Simulation summary

Within GGA-PBEsol, CsRbPdBr5Cl in Imm2 is found to have a cell volume per atom of 31.2 Å^3/atom.
Within GFN1-xTB (tight binding), ZrSi₇C₈ in P3m1, no. 156 is found to have a cell volume per atom of 12.0 Å^3/atom.
BaCaSn₂O₆ in P4/mmm, no. 123 was studied in GGA-PBEsol, where its cell volume per atom equals 13.5 Å^3/atom.
Within GGA-PBE, GaAl2As3 in P3m1 (-1.2% biaxial strain in the (0001) plane) is found to have a cell volume per atom of 23.2 Å^3/atom.
Within SevenNet-0 (machine-learned potential), Pb₂ZrSnO₆ in I4/m, no. 87 (at a pressure of 8 GPa) is found to have a cell volume per atom of 13.6 Å^3/atom.
Within SevenNet-l3i5 (machine-learned potential), Tl₂OsCl₃Br₃ in Fmm2, no. 42 is found to have a cell volume per atom of 30.5 Å^3/atom.
SiO₂ in C2/c, no. 15 (under uniaxial strain of +0.8% in the [001] direction) was studied in GGA-PBEsol, where its cell volume per atom equals 15.2 Å^3/atom. As measured, unstrained SiO2 (C2/c) has a volume of 17.22 Å³/atom (diffraction).
brookite TiO₂ was studied in GGA-PBEsol, where its cell volume per atom equals 10.7 Å^3/atom. In experiments on TiO2 (Pbca), the volume is 10.72 Å³/atom (diffraction).
AlB₃N₂P₂ in R3m, no. 160 (at a pressure of 6 GPa) was studied in GFN1-xTB (tight binding), where its cell volume per atom equals 10.2 Å^3/atom.
Within PET-OMat-S (machine-learned potential), ZrTiSi₄ in F222, no. 22 (+1.6% equibiaxial strain in (010)) is found to have a cell volume per atom of 15.9 Å^3/atom.
Within r2SCAN+D4, Rb₄Br₃Cl in Im3̄m, no. 229 is found to have a cell volume per atom of 33.6 Å^3/atom.
Within DFT-LDA, zinc-blende HgSe is found to have a cell volume per atom of 28.0 Å^3/atom. Experiment gives it a volume of 27.98 Å³/atom (diffraction).
Mg₂ZnO₃ in P3̄m1, no. 164 (-0.8% equibiaxial strain in (0001)) was studied in r2SCAN meta-GGA, where its cell volume per atom equals 9.3 Å^3/atom.
NaCuCl₂ in R3̄m, no. 166 was studied in GGA-PBEsol, where its cell volume per atom equals 18.4 Å^3/atom.
SiSb in P6₃/mmc, no. 194 was studied in GGA-PBE, where its cell volume per atom equals 27.0 Å^3/atom.
CdCl₂ in R3̄m, no. 166 (+4.5% equibiaxial strain in (0001)) was studied in PET-OMat-S+D3(BJ) (machine-learned potential), where its cell volume per atom equals 26.3 Å^3/atom. Experiment gives unstrained CdCl2 (R-3m) a volume of 24.94 Å³/atom (diffraction).
Within GGA-PBEsol, Fe in Fm-3m is found to have a cell volume per atom of 9.9 Å^3/atom. In the lab, Fe (Fm-3m) shows a volume of 11.58 Å³/atom (diffraction).
rhombohedral Sb in R-3m was studied in PET-OMat-S (machine-learned potential), where its cell volume per atom equals 32.0 Å^3/atom. Measurements on Sb (R-3m) find a volume of 29.99 Å³/atom (78 K, diffraction).
Ge₂CN₄ in Aea2, no. 41 was studied in MACE-MPA-0 (machine-learned potential), where its cell volume per atom equals 15.8 Å^3/atom.
Within MACE-MPA-0+D3(BJ) (machine-learned potential), CaMg₂As₂ in P3̄m1, no. 164 is found to have a cell volume per atom of 22.7 Å^3/atom. Experimentally, CaMg2As2 (P-3m1) has a volume of 23.26 Å³/atom (diffraction).
CoNiCuSn in P2₁/m, no. 11 (under uniaxial strain of -1.5% in the [001] direction) was studied in GGA-PBE, where its cell volume per atom equals 13.4 Å^3/atom.
HgZnSSe in R3m, no. 160 was studied in GGA-PBEsol, where its cell volume per atom equals 23.8 Å^3/atom.
Within optB88-vdW, CrPS₄ in C2/m, no. 12 (in the ferromagnetic phase) is found to have a cell volume per atom of 20.4 Å^3/atom. When CrPS4 (C2) is measured, the volume is 20.16 Å³/atom (diffraction).
Zn₃Ge₂ in P4/mbm, no. 127 was studied in MACE-MPA-0 (machine-learned potential), where its cell volume per atom equals 17.9 Å^3/atom.
CsLiBi₂O₆ in R32, no. 155 was studied in SevenNet-0+D3(BJ) (machine-learned potential), where its cell volume per atom equals 14.9 Å^3/atom.
Ba2ZrTiO6 in P4/mmm (+1% biaxial strain in the (100) plane) was studied in PET-MAD-S 1.6 (machine-learned potential), where its cell volume per atom equals 14.0 Å^3/atom.
wurtzite GaN in P6₃mc, no. 186 was studied in GFN1-xTB (tight binding), where its cell volume per atom equals 13.0 Å^3/atom. Experiment gives GaN (P63mc) a volume of 11.52 Å³/atom (diffraction).
Within PET-MAD-S 1.6 (machine-learned potential), Hf₄C₃N in Pm3̄m, no. 221 is found to have a cell volume per atom of 12.3 Å^3/atom.
wurtzite GeC in P63mc (started as wurtzite) was studied in MACE-MPA-0 (machine-learned potential), where its cell volume per atom equals 12.4 Å^3/atom.
Within rVV10, Pb₂Si₄CGe₅ in P3m1, no. 156 (at a pressure of 1.5 GPa) is found to have a cell volume per atom of 22.1 Å^3/atom.
K₂BiNbO₆ in Fm3̄m, no. 225 was studied in GGA-PBE, where its cell volume per atom equals 14.4 Å^3/atom.
Within GGA-PBE, LiBiO3 in R-3 is found to have a cell volume per atom of 13.0 Å^3/atom.